First-principles data

## Ta2Nb2AsP3 (C2), Sn substituting for As, 1 in 4
PET-OMat-S+D3(BJ) (machine-learned potential) results
substitution energy: 2.69 eV

## AuCu3-type YIn3 (#221)
PBE results
density of states within about 0.4 eV of the Fermi level: 0.431 states/eV per atom

## SnSi5C6 (P3m1), B substituting for C (site 1 of 6), 1 in 18
PBE0 results
remark: doubtful: the step to a band edge, which was taken from another method's bands, may not hold here
calculated widest gap near the Fermi level: 1.486 eV
calculated gap between filled and empty levels: 0.000 eV

## cubic ZrN
PBE results
lattice constant a: 4.595 Å
density: 7.205 g/cm³
mean distance to the nearest neighbour: 2.297 Å
mean distance from Zr to its 6 nearest neighbours: 2.297 Å
experiment: a = 4.577 Å (fcc), density 7.32 g/cm³ (cubic, 293 K)

## rutile GeO2 (#136), (001) surface, 7.2 Å film
r²SCAN results
calculated band gap: 1.09 eV
experiment: bulk GeO2 (rutile, P42/mnm): band gap 4.68 eV (10 K, optical absorption)

## monoclinic AgAlCl4 (#12), 2D slab, 2 layers
LDA results
hole mass (harmonic mean over directions): 2.190 m_e

## cubic Fe (#225), (001) surface, 3.4 Å film
r²SCAN results
net moment: 2.86 μB/atom

## cubic CoNi3Si8 (#221), neutral Co interstitial (Co_i), 24-atom cell
PBE results
density of states within about 0.4 eV of the Fermi level: 0.241 states/eV per atom

## monoclinic Sc2AlGaO6 (#8)
SevenNet-0 (machine-learned potential) results
energy of formation: -3.02 eV/atom

## monoclinic Fe6SSe5 (#6), 2D slab, 2 layers
rev-vdW-DF2 results
remark: doubtful
work function: 4.69 eV

## 2H-WS2 (#194), 2D slab, 3 layers
LDA results
calculated band gap: 1.17 eV
experiment: WS2 (2H monolayer, P63/mmc): optical gap 1.95 eV (monolayer, film, 280 K, photoluminescence)

## rhombohedral NaNCO (#160), (11-20) surface, 5.2 Å film
HSE06@PBE results
calculated smallest direct gap: 5.714 eV

## trigonal TiSSe (#156), 2D slab, 3 layers
PBE+D3(BJ) results
density of states within about 0.2 eV of the Fermi level: 0.242 states/eV per atom

## orthorhombic MnPd2 (#62), neutral Pd monovacancy (V_Pd) (site 2 of 2), 24-atom cell, Mn-rich
PET-OMat-S (machine-learned potential) results
defect formation energy: 1.22 eV

## hexagonal TiN (#187)
PBE results
density of states within about 0.4 eV of the Fermi level: 0.619 states/eV per atom
spin polarisation near the Fermi level: 21.44 %
largest spin moment on one atom: 0.317 μB

## BiSbI6 (R3), sheet, 3 layers
HSE06@PBE results
ionization energy: 6.49 eV

## triclinic NbW3S2Se6 (#1), neutral O in an interstitial position (O_i), 24-atom cell
r²SCAN results
remark: doubtful
density of states within about 0.4 eV of the Fermi level: 0.284 states/eV per atom

## orthorhombic Hf2TiC3 (#65), (010) surface, 6.8 Å film
PBEsol results
mean distance to the nearest neighbour: 2.219 Å
distance between the film's outermost nuclei: 4.550 Å
shortest distance between two atoms: 2.122 Å

## trigonal SrBiSbO6 (#149)
PBEsol+D3(BJ) results
volume: 15.3 Å³/atom

## rhombohedral Pt3CuAl4 (#146), Cd-on-Al substitution (Cd_Al) (next to 2 Cu and 5 Pt), 25% Cd
PW91 results
remark: doubtful: the average over energy may be far from the value at the Fermi level itself, and can even change the other way
density of states within about 0.4 eV of the Fermi level: 0.240 states/eV per atom

## orthorhombic RuWO5 (#51), Nb-on-W substitution (Nb_W), 1 in 4
r²SCAN results
density of states within about 0.4 eV of the Fermi level: 0.182 states/eV per atom

## trigonal MgHgZn2S4 (#156), N-on-S substitution (N_S) (next to 1 Hg and 3 Zn), 6.25% N
HSE06 results
calculated widest gap near the Fermi level: 2.167 eV
calculated gap between filled and empty levels: 0.000 eV

## hexagonal TaSnS2 (#194), (11-20) surface, 4.9 Å film
r2SCAN+rVV10 results
density of states within about 0.2 eV of the Fermi level: 0.361 states/eV per atom

## monoclinic NbSnSe2S2 (#10)
MACE-MPA-0 (machine-learned potential) results
remark: doubtful: it includes the strain energy of another functional's geometry
energy of mixing from NbSnS4 and NbSnSe4 in the P2/m structure: -18.66 meV/atom